C₂HCl₅ (space group Pnma, orthorhombic), at 2 GPa; LC-ωPBE; computed minimum vertical band gap 12.22 eV
SiF4 (space group I-43m), at 2 GPa; M11; computed minimum vertical band gap 16.92 eV
Na₂Se₅ (space group C2/m, monoclinic), +1.5% shear strain between [001] and [010]; LDA; computed minimum vertical band gap 0.729 eV
scandium thiophosphate (space group P1̄, triclinic), -1.5% biaxial strain in the (001) plane; MN15; computed minimum vertical band gap 4.607 eV
3C-silicon carbide; RS-DDH; computed minimum vertical band gap 5.773 eV; vs experiment: smallest direct gap 6.0 eV (3C, 298 K)
stannite copper cadmium germanium selenide (space group I4̄2m, tetragonal), -4.5% biaxial strain in the (100) plane; r2SCAN0; computed minimum vertical band gap 1.676 eV; vs experiment: unstrained Cu2CdGeSe4 (α, stannite type, I-42m): band gap 1.29 eV
C₄H₅F₃O₃ (space group P1̄, triclinic); LDA; computed minimum vertical band gap 4.918 eV
Mg2AlBiO6 (space group R3), +0.8% biaxial strain in the (0001) plane; HSE06; computed minimum vertical band gap 3.281 eV; total energy per atom referenced to zero strain 1.434 meV atom⁻¹; average in-plane stress (tensile positive) 2.968 GPa
C₁₁H₁₅CuCl₂N₂O₂ (space group P1, triclinic), at 2 GPa; r2SCAN+D3(BJ); computed minimum vertical band gap 0.728 eV
ilmenite-type ZnGeO3 (space group R-3), -0.75% biaxial strain in the (11-20) plane; PBEsol; computed minimum vertical band gap 2.533 eV
C22H32Se4 (space group P-1); DD-PBE0; computed minimum vertical band gap 3.691 eV
2H-YCuO₂ (space group P6₃/mmc, hexagonal), -1.5% biaxial strain in the (0001) plane; HSE06; computed minimum vertical band gap 4.136 eV; median photon energy hν for optical transitions 9.093 eV; total energy per atom referenced to zero strain 4.888 meV atom⁻¹; average in-plane stress (tensile positive) -3.253 GPa
BeCdZnSe3 (space group Imm2), -2.4% uniaxial strain along [010]; LDA; computed minimum vertical band gap 1.285 eV
KInF₃ (space group R3̄, rhombohedral); DD-PBE0; computed minimum vertical band gap 5.809 eV
α-zinc phosphide (space group P4₂/nmc, tetragonal), +2.4% uniaxial strain along [001], other dimensions held; PBE0@PBE; computed minimum vertical band gap 1.816 eV; vs experiment: unstrained Zn3P2 (P42/nmc): band gap 1.5 eV (300 K, direct)
SnHgZn₂S₄ (space group I4̄2m, tetragonal); PBEsol; computed minimum vertical band gap 1.428 eV
Li₄CdN₂ (space group C2/m, monoclinic), +2.4% biaxial strain in the (0001) plane, other dimensions held; HSE06; computed minimum vertical band gap 2.430 eV; harmonic average of the effective mass of holes over crystal directions 1.103 mₑ; median photon energy hν for optical transitions 4.989 eV
C₁₀H₄Cl₄N₂O₂ (space group C2/c, monoclinic); r2SCAN; computed minimum vertical band gap 2.999 eV
Na₂ScAsSe₂S₂ (space group P2/m, monoclinic); CAM-B3LYP; computed minimum vertical band gap 4.720 eV
zirconium diselenide (space group Pca2₁, orthorhombic); r2SCAN0; computed minimum vertical band gap 2.411 eV; vs experiment: ZrSe2 (P-3m1): smallest direct gap 1.61 eV
wadsleyite (magnesium orthosilicate) (space group Imma, orthorhombic), at 20 GPa; LDA; computed minimum vertical band gap 5.453 eV; vs experiment: Mg2SiO4 (forsterite, Pnma) at ambient pressure: optical gap 7.5 eV (single crystal, onset of absorption, possibly excitonic, band gap may be higher, optical transmission)
C2H5NO2 (space group P21), at 4 GPa; PBEsol+D3(BJ); computed minimum vertical band gap 5.188 eV
AsPTe₂S₄ (space group P1, triclinic); B3LYP; computed minimum vertical band gap 2.018 eV
MgCd₂HgTe₄ (space group P3m1, trigonal); LDA; computed minimum vertical band gap 0.445 eV
AgAlSiO₄ (space group I4̄, tetragonal); HSE06; computed minimum vertical band gap 4.428 eV
NaZn4As3 (space group R-3m), -1.6% uniaxial strain along [11-20]; HSE06; computed minimum vertical band gap 0.810 eV; total energy per atom referenced to zero strain 2.085 meV atom⁻¹; σ (uniaxial, tension positive) -1.755 GPa
C7H4Cl2O (space group P21), at 4 GPa; r2SCAN+D3(BJ) (remark: doubtful: two programs disagree under rVV10); computed minimum vertical band gap 2.671 eV
Ca₂BiI (space group R3̄m, rhombohedral); PBEsol; computed minimum vertical band gap 1.082 eV
orthorhombic silicon disulfide, -4.5% biaxial strain in the (010) plane, other dimensions held; RS-DDH; computed minimum vertical band gap 4.967 eV
C13H6Cl2N3O2 (space group P21/c), -4.5% biaxial strain in the (001) plane; LDA; computed minimum vertical band gap 0.869 eV
Pb3Cd2S5 (space group I4/mmm), -1.5% biaxial strain in the (100) plane; HSE06; computed minimum vertical band gap 1.101 eV; harmonic average of the effective mass of holes over crystal directions 0.254 mₑ; total energy per atom referenced to zero strain 3.933 meV atom⁻¹; average in-plane stress (tensile positive) -1.763 GPa
NaSbS2 (space group C2/m); HSE06@PBE; computed minimum vertical band gap 0.772 eV; vs experiment: NaSbS2 (alloy, Fm-3m): smallest direct gap 2.0 eV (film, optical absorption)